## ordered Mg₀.₂₅Hg₀.₂₅Zn₀.₅ (#225), on the lattice of MgAuZn2
PET-OMat-S (machine-learned potential) results
lowest zone-center optical phonon frequency (negative if imaginary): 121.8 1/cm

## CdAl₄As₄S (#160)
DFT-r2SCAN results
hole conductivity effective mass (directional harmonic mean): 0.327 m_e

## geikielite (MgTiO3) (R-3)
DFT-PBE results
bulk modulus B: 160 GPa
expt.: bulk modulus 161 GPa (single crystal, high-pressure single-crystal X-ray diffraction)

## B4NPAs2 (R3m)
GFN1-xTB (tight binding) results
bulk modulus B: 187 GPa